First-principles data

crystal & space group & system & method & volume [Å³/atom] & expt. \\
\hline
Ag3Co5 & Pmm2 & - & PBEsol & 12.9 & - \\
Hf4TiSSe9 & P3m1 & - & r2SCAN+D3(BJ)-ATM & 24.5 & - \\
RuRh8 & I4/mmm & +1% biaxial strain in the (001) plane & r2SCAN & 13.9 & - \\
C$_{23}$H$_{12}$F$_{3}$NO$_{6}$Se$_{4}$ & P$\bar{1}$ & - & rVV10 & 11.6 & - \\
Ta & Fd$\bar{3}$m & - & EAM (force field) & 19.1 & Ta (P-421m): volume 18.34 Å³/atom (diffraction) \\
Zn$_{5}$Ir$_{6}$Al & Immm & +2% uniaxial strain along [100] & r2SCAN+D3(BJ)-ATM & 13.5 & - \\
TlCuF$_{3}$ & Pm$\bar{3}$m & - & r2SCAN+rVV10 & 13.4 & - \\
PtMoS$_{4}$ & C2/m & - & r2SCAN+rVV10 & 18.8 & - \\